DFT-HSE06 predicts that an Al dopant on a Ga site (AlGa) in rock-salt gallium nitride (Fm-3m) (Al doping level: 3.7%) has a calculated widest gap in the density of states around EF of 2.031 eV and a calculated E_LUMO − E_HOMO of 2.031 eV. Experimentally, undoped GaN (hexagonal) has a band gap of 3.4 eV (298 K, direct, approximate).
DFT-HSE06 gives a Ca dopant on a Mg site (CaMg) in Cu2MgS4Si (Pmn21) (on 1 of 4 sublattice sites) a calculated widest gap in the density of states around EF of 3.085 eV and a calculated E_LUMO − E_HOMO of 3.085 eV. Experimentally, undoped Cu2MgS4Si (Pmn21) has a band gap of 3.2 eV (powder, UV/Vis/NIR diffuse reflectance).
r2SCAN+D3(BJ)-ATM predicts that Bi3InSe6 (P21/m) has a calculated widest gap in the density of states around EF of 0.584 eV and a calculated E_LUMO − E_HOMO of 0.584 eV. When Bi1.5In0.5Se3 (alloy, R-3m) is measured, the band gap is 0.6 eV (film, optical).
B3LYP predicts that a neutral F self-interstitial (F_{i}) in F6FeLiTl2 (Fm-3m) (supercell size: 30 atoms) (remark: doubtful: the moment doesn't fit the electron count, so bands are partly filled on this k-mesh) has a calculated widest gap in the density of states around EF of 1.621 eV, a calculated E_LUMO − E_HOMO of 0.000 eV, a total spin magnetic moment of the cell of 15 Bohr magnetons and a largest local magnetic moment (spin contribution) of 4.179 Bohr magnetons.
CAM-B3LYP gives neutral Sr on the Mg site (SrMg) in CaMgPSbSr (Cc) (supercell size: 30 atoms) a calculated widest gap in the density of states around EF of 4.315 eV and a calculated E_LUMO − E_HOMO of 4.315 eV.
DFT-PBEsol predicts that RbCuCl3 (C2/c) has a calculated widest gap in the density of states around EF of 3.190 eV and a calculated E_LUMO − E_HOMO of 0.214 eV.
DFT-HSE06 gives a Ge dopant on an Al site (GeAl) (site 1 of 5) in Al5N6Sc (P3m1) (on 1 of 20 sublattice sites) a calculated widest gap in the density of states around EF of 2.894 eV, a calculated E_LUMO − E_HOMO of 0.708 eV, a total spin magnetic moment of the cell of 1 Bohr magnetons and a largest local magnetic moment (spin contribution) of 0.092 Bohr magnetons.
DFT-HSE06 predicts that V substituting for Hf in Hf2MoO6 (C2/m) (25% V) (remark: doubtful) has a calculated widest gap in the density of states around EF of 1.179 eV.
DFT-HSE06 gives ordered Ge0.875Si0.125 (Pm) a calculated widest gap in the density of states around EF of 0.553 eV and a calculated E_LUMO − E_HOMO of 0.553 eV.
DFT-HSE06 predicts that a neutral Zr vacancy defect (VZr) in PtS6SnZr (Cm) (supercell size: 36 atoms) (remark: doubtful) has a calculated widest gap in the density of states around EF of 0.979 eV.
DFT-HSE06 predicts that ordered Rb0.5Li0.5AgBr2 (I222) has a calculated widest gap in the density of states around EF of 3.015 eV and a calculated E_LUMO − E_HOMO of 3.015 eV.
DFT-HSE06 gives ordered Sn0.5Ge0.5Te (Fdd2) a calculated widest gap in the density of states around EF of 0.625 eV and a calculated E_LUMO − E_HOMO of 0.625 eV.
DFT-HSE06 predicts that a Zn dopant on an Au site (ZnAu) in As2AuCs5 (R-3m) (on 1 of 4 sublattice sites) has a calculated widest gap in the density of states around EF of 1.100 eV and a calculated E_LUMO − E_HOMO of 0.000 eV.
mBJ predicts that Cl substituting for Se in wurtzite MgSe (P63mc) (1 in 18) has a calculated widest gap in the density of states around EF of 3.779 eV and a calculated E_LUMO − E_HOMO of 0.000 eV. Experiment gives undoped MgSe (zinc blende, F-43m) a band gap of 4.05 eV (300 K).
WC predicts that a neutral P vacancy defect (VP) (site 4 of 6) in Al4BGaP6 (P1) (supercell size: 24 atoms) has a calculated widest gap in the density of states around EF of 0.271 eV and a calculated E_LUMO − E_HOMO of 0.000 eV.
HISS predicts that an ultrathin sheet of manganese disulfide has a calculated widest gap in the density of states around EF of 1.150 eV, a calculated E_LUMO − E_HOMO of 1.150 eV and a largest local magnetic moment (spin contribution) of 3.569 Bohr magnetons.
HISS gives Ca2MnO7V (Cm) a calculated widest gap in the density of states around EF of 4.030 eV, a calculated E_LUMO − E_HOMO of 4.030 eV and a largest local magnetic moment (spin contribution) of 1.647 Bohr magnetons.
HISS predicts that a neutral Mg vacancy defect (VMg) in HfMgO6Y2 (P21/c) (supercell size: 40 atoms) has a calculated widest gap in the density of states around EF of 5.744 eV, a calculated E_LUMO − E_HOMO of 0.410 eV, a total spin magnetic moment of the cell of 2 Bohr magnetons and a largest local magnetic moment (spin contribution) of 0.440 Bohr magnetons.
HLE17 predicts that N substituting for O in CsCOF3 (P21/c) (1 in 4) (remark: doubtful) has a calculated widest gap in the density of states around EF of 3.519 eV.
DFT-HSE06 gives ordered Sn0.375Ge0.625Se0.625Te0.375 (Pm) a calculated widest gap in the density of states around EF of 0.987 eV and a calculated E_LUMO − E_HOMO of 0.987 eV.
optB88-vdW gives an In dopant on an Al site (InAl) in yttrium orthoaluminate perovskite (In doping level: 12.5%) a calculated widest gap in the density of states around EF of 5.635 eV and a calculated E_LUMO − E_HOMO of 5.635 eV.
DFT-HSE06 predicts that a neutral Hg-on-Zn antisite (next to 2 Se and 2 Te) in HgZn5Se2Te4 (P3) (36-atom cell) has a calculated widest gap in the density of states around EF of 1.314 eV and a calculated E_LUMO − E_HOMO of 1.314 eV.
DD-PBE0 gives tellurium tetraiodide (P-1) a calculated widest gap in the density of states around EF of 1.710 eV and a calculated E_LUMO − E_HOMO of 1.710 eV.
r2SCAN0 predicts that NaCl-type tin telluride has a calculated widest gap in the density of states around EF of 0.898 eV and a calculated E_LUMO − E_HOMO of 0.898 eV. As measured, it has a band gap of 0.18 eV (NaCl type, at L).
DFT (LDA) predicts that a Ru dopant on an Os site (RuOs) in α-osmium tetraphosphide (P21/c) (on 1 of 6 sublattice sites) has a calculated widest gap in the density of states around EF of 0.671 eV and a calculated E_LUMO − E_HOMO of 0.671 eV. As measured, undoped OsP4 (r, CdP4 type, P21/c) has a band gap of 0.4 eV (powder, 300 to 500 K, thermal gap, twice the resistivity activation energy, resistivity vs temperature).
r2SCANh predicts that a S dopant on a C site (SC) in 3C-silicon carbide (F-43m) (on 1 of 27 sublattice sites) has a calculated widest gap in the density of states around EF of 1.915 eV and a calculated E_LUMO − E_HOMO of 0.364 eV. Experiment gives undoped SiC (cubic, F-43m) a band gap of 2.39 eV (300 K).
AM05 predicts that AlGa2In4P7 (R3m) has a calculated widest gap in the density of states around EF of 0.815 eV and a calculated E_LUMO − E_HOMO of 0.815 eV.
HSEsol gives In substituting for Sr in BaSr2AlO4F (I4/mcm) (1 in 8) a calculated widest gap in the density of states around EF of 2.693 eV, a calculated E_LUMO − E_HOMO of 1.252 eV, a total spin magnetic moment of the cell of 1 Bohr magnetons and a largest local magnetic moment (spin contribution) of 0.227 Bohr magnetons.
DFT-HSE06 predicts that As substituting for Si in Ni2SiO4 (Fd-3m) (1 in 8) has a calculated widest gap in the density of states around EF of 1.962 eV, a calculated E_LUMO − E_HOMO of 1.425 eV, a total spin magnetic moment of the cell of 31 Bohr magnetons and a largest local magnetic moment (spin contribution) of 1.744 Bohr magnetons.
DFT-r2SCAN gives a neutral Mg vacancy defect (VMg) (site 1 of 2) in Mg5O6Zn (R32) (supercell size: 48 atoms) a calculated widest gap in the density of states around EF of 3.326 eV and a calculated E_LUMO − E_HOMO of 0.000 eV.
DFT-HSE06 gives a Bi dopant on a Mg site (BiMg) in Au2F8Mg (P21/c) (on 1 of 4 sublattice sites) (remark: doubtful) a calculated widest gap in the density of states around EF of 2.562 eV.
DFT-HSE06 predicts that Ag2BaGeSe4 (I222) has a calculated widest gap in the density of states around EF of 1.020 eV and a calculated E_LUMO − E_HOMO of 1.020 eV. Measurements on it find a band gap of 1.57 eV (orthorhombic).